First-principles data

- SnAlSb in P-3m1, No. 164: r²SCAN ρ 4.633 g cm⁻³, mean nearest-neighbour (NN) spacing 2.698 Å, cell length a 4.485 Å, lattice constant c 11.01 Å, avg. NN distance at the Sn site (4 neighbors) 2.790 Å
- VIn2F6 in C2/m, No. 12, antiferromagnetic order between adjacent (010) planes: PBEsol ρ 4.450 g cm⁻³, mean nearest-neighbour (NN) spacing 1.988 Å
- Sn2Hg2AsSb3 in C2, No. 5: r²SCAN ρ 6.726 g cm⁻³, mean nearest-neighbour (NN) spacing 2.722 Å, cell length a 14.26 Å, unit-cell edge length b 6.466 Å, lattice constant c 6.454 Å, lattice angle β of the conventional cell 116.4 °
- Cd2Zn4Mn in I4/mmm, No. 139: r²SCAN (remark: not the ground state) ρ 7.337 g cm⁻³, mean nearest-neighbour (NN) spacing 2.747 Å, cell length a 5.494 Å, lattice constant c 8.119 Å, avg. NN distance at the Mn site (12 neighbors) 2.788 Å
- CeNiHg in P-62m: r²SCAN ρ 10.89 g cm⁻³, mean nearest-neighbour (NN) spacing 2.806 Å, cell length a 7.431 Å, lattice constant c 3.821 Å, avg. NN distance at the Hg site (12 neighbors) 3.078 Å
- NbMo2SiN2 in P4mm: r²SCAN ρ 7.698 g cm⁻³, mean nearest-neighbour (NN) spacing 2.238 Å, cell length a 2.882 Å, lattice constant c 8.856 Å, average first-shell bond length around the Nb site 2.212 Å
- In8AuAg3 in I4/m, No. 87: r²SCAN ρ 8.870 g cm⁻³, mean nearest-neighbour (NN) spacing 2.911 Å, cell length a 9.633 Å, lattice constant c 11.61 Å
- MoHf2Se3Te3 in P3m1: r²SCAN+rVV10 ρ 7.560 g cm⁻³, mean nearest-neighbour (NN) spacing 2.712 Å, cell length a 3.725 Å, lattice constant c 19.61 Å, avg. NN distance at the Hf site (6 neighbors) 2.705 Å
- SnO2 in I-42d, No. 122: HSE06 ρ 3.579 g cm⁻³, mean nearest-neighbour (NN) spacing 1.932 Å, cell length a 5.808 Å, lattice constant c 8.291 Å, avg. NN distance at the Sn site (4 neighbors) 1.932 Å [experimental value: SnO2 (cassiterite, P42/mnm): density 6.99 g/cm³ (gem-quality mineral)]
- orthorhombic I: r²SCAN+D3(BJ) ρ 5.073 g cm⁻³, mean nearest-neighbour (NN) spacing 2.773 Å, cell length a 7.448 Å, unit-cell edge length b 4.567 Å, lattice constant c 9.770 Å, average first-shell bond length around the I site 2.773 Å [experimental value: density 4.93 g/cm³ (orthorhombic, 293 K), a = 7.27, b = 4.79, c = 9.793 Å (diffraction, on the paper's own axes)]
- Bi2Rh2Ba in I4/mmm, No. 139: r²SCAN ρ 9.526 g cm⁻³, mean nearest-neighbour (NN) spacing 2.876 Å, cell length a 4.450 Å, lattice constant c 13.40 Å, avg. NN distance at the Bi site (4 neighbors) 2.682 Å
- Ti2PtCoSi4 in Pm, No. 6: r²SCAN ρ 6.771 g cm⁻³, mean nearest-neighbour (NN) spacing 2.418 Å, cell length a 5.871 Å, unit-cell edge length b 2.917 Å, lattice constant c 6.617 Å, lattice angle β of the conventional cell 90.34 °
- Zr3Ni3Al2Ga in Amm2: PBEsol ρ 6.842 g cm⁻³, mean nearest-neighbour (NN) spacing 2.553 Å, cell length a 3.498 Å, unit-cell edge length b 11.69 Å, lattice constant c 6.805 Å, avg. NN distance at the Ni site (9 neighbors) 2.623 Å
- Co2NiTa in P4/mmm, No. 123: PBEsol ρ 12.72 g cm⁻³, mean nearest-neighbour (NN) spacing 2.531 Å, cell length a 3.644 Å, lattice constant c 3.514 Å, avg. NN distance at the Ta site (12 neighbors) 2.546 Å
- CdZr2C in P63/mmc, No. 194: r²SCAN ρ 6.936 g cm⁻³, mean nearest-neighbour (NN) spacing 2.524 Å, cell length a 3.332 Å, lattice constant c 15.28 Å, avg. NN distance at the Cd site (12 neighbors) 3.270 Å
- Ni5Mn2Fe3 in P3m1, No. 156: PBEsol (remark: doubtful) ρ 9.159 g cm⁻³, mean nearest-neighbour (NN) spacing 2.418 Å, cell length a 2.451 Å, lattice constant c 19.89 Å, avg. NN distance at the Mn site (12 neighbors) 2.425 Å
- ZnSn4Te5 in R-3m, No. 166: r²SCAN ρ 6.434 g cm⁻³, mean nearest-neighbour (NN) spacing 3.102 Å, cell length a 4.420 Å, lattice constant c 53.91 Å, avg. NN distance at the Sn site (6 neighbors) 3.163 Å
- Ga3Hf5 in P4/mmm, No. 123: r²SCAN ρ 11.90 g cm⁻³, mean nearest-neighbour (NN) spacing 2.880 Å, cell length a 3.390 Å, lattice constant c 13.37 Å, average first-shell bond length around the Ga site 2.957 Å
- Al3In4P6Sb in R3m, No. 160: r²SCAN ρ 4.087 g cm⁻³, mean nearest-neighbour (NN) spacing 2.453 Å, cell length a 4.113 Å, lattice constant c 70.55 Å, avg. NN distance at the P site (4 neighbors) 2.500 Å
- GaRuMnNb in F-43m, No. 216, under biaxial strain of -3% in the (001) plane: PBEsol ρ 9.857 g cm⁻³, mean nearest-neighbour (NN) spacing 2.596 Å, smallest first-neighbour distance of niobium 2.596 Å, maximum distance from Nb to its first-shell neighbors 2.596 Å, strain perpendicular to the (001) plane 3.801 %
- C4H9PO4Te in Pc: HSE06+D3 ρ 2.043 g cm⁻³, mean nearest-neighbour (NN) spacing 1.262 Å, cell length a 7.754 Å, unit-cell edge length b 5.229 Å, lattice constant c 13.19 Å, lattice angle β of the conventional cell 121.8 °
- AlRe8Ti3 in P3m1, No. 156: r²SCAN ρ 14.34 g cm⁻³, mean nearest-neighbour (NN) spacing 2.661 Å, cell length a 5.151 Å, lattice constant c 8.366 Å, average first-shell bond length around the Re site 2.766 Å
- CuPtPO2 in Cmc21, No. 36: r²SCAN ρ 8.004 g cm⁻³, mean nearest-neighbour (NN) spacing 1.791 Å, cell length a 3.365 Å, unit-cell edge length b 15.17 Å, lattice constant c 5.226 Å, avg. NN distance at the O site (4 neighbors) 2.223 Å
- C7H3F2P in P21/m, No. 11: r²SCAN+D3(BJ) ρ 1.535 g cm⁻³, mean nearest-neighbour (NN) spacing 1.248 Å, cell length a 3.847 Å, unit-cell edge length b 7.659 Å, lattice angle β of the conventional cell 90.17 °, average first-shell bond length around the P site 1.547 Å